[r²SCAN] Y4Sb2Te3 in P-43m: formation energy = -0.98 eV per atom
[LDA] NiPtGeSi in Pmn2₁, No. 31 (remark: doubtful: it includes the strain energy of another functional's geometry): formation energy = -0.54 eV per atom
[SevenNet-0 (machine-learned potential)] NaBaBi in P-62m: volume = 38.3 Å³ per atom [measured: volume = 36.16 Å³/atom (diffraction)]
[PBE+D3(BJ)] PtTiS₂Se₂ in P2/m, No. 10, same cell size and shape as ZrPtS₂Se₂ (remark: doubtful: the gap is so narrow that the bands may be crossed or inverted): calculated smallest direct gap = 0.278 eV
[SevenNet-l3i5 (machine-learned potential)] Ta2WCN2 in P3m1 (remark: without LO-TO splitting): highest zone-center phonon frequency = 621 cm⁻¹
[SCAN] HfSe2 in P63/mmc (remark: doubtful: it includes the strain energy of another functional's geometry): formation energy = -1.27 eV per atom
[PBE] Ni₂CoFeB₄ in Pmm2, No. 25, Pmm2 ordering, 60% unlike pairs: density of states within about 0.4 eV of the Fermi level = 0.452 states/eV per atom, spin polarisation near the Fermi level = -5.12 %, largest spin moment on one atom = 1.253 μB
[rSCAN] AgAlTe2 in R3m (remark: doubtful: it includes the strain energy of another functional's geometry): formation energy = -0.31 eV per atom
[LDA] Zn2SSe in P4/nmm: volume = 16.7 Å³ per atom
[PBEsol] MoB₂ in P6₃/mmc, No. 194, under 8 GPa pressure: volume = 8.8 Å³ per atom [measured: MoB2 (P6/mmm) at ambient pressure: volume = 8.27 Å³/atom (diffraction)]
[CHGNet 0.3.0 (machine-learned potential)] BiFe₂LaO₆ in R32, No. 155: lowest optical phonon at the zone centre (negative if imaginary) = -84.24 cm⁻¹
[r²SCAN] In₄YN₅ in C2/m, No. 12: density = 7.877 g/cm³, mean distance to the nearest neighbour = 2.302 Å, lattice constant a = 11.00 Å, lattice constant b = 3.349 Å, lattice constant c = 8.123 Å, β of the conventional cell = 119.4 °
[optB86b-vdW] Ge2SbAlTe5 in P3m1, +2% biaxial strain in the (0001) plane (remark: doubtful: the gap is so narrow that the bands may be crossed or inverted): calculated smallest direct gap = 0.363 eV
[HSE06@PBE] SnSiS₂Se₂ in C2, No. 5, biaxially strained by +1.5% in the (001) plane: calculated smallest direct gap = 2.646 eV
[Stillinger-Weber (force field)] ZnCd₆SeTe₆ in Cm, No. 8 (remark: without LO-TO splitting): highest zone-center phonon frequency = 257 cm⁻¹
[PET-OMAD-S (machine-learned potential)] CuPt-type GaInP₂, biaxially strained by -1% in the (0001) plane: energy relative to the unstrained cell = 2.013 meV/atom, mean in-plane stress, positive in tension = -1.452 GPa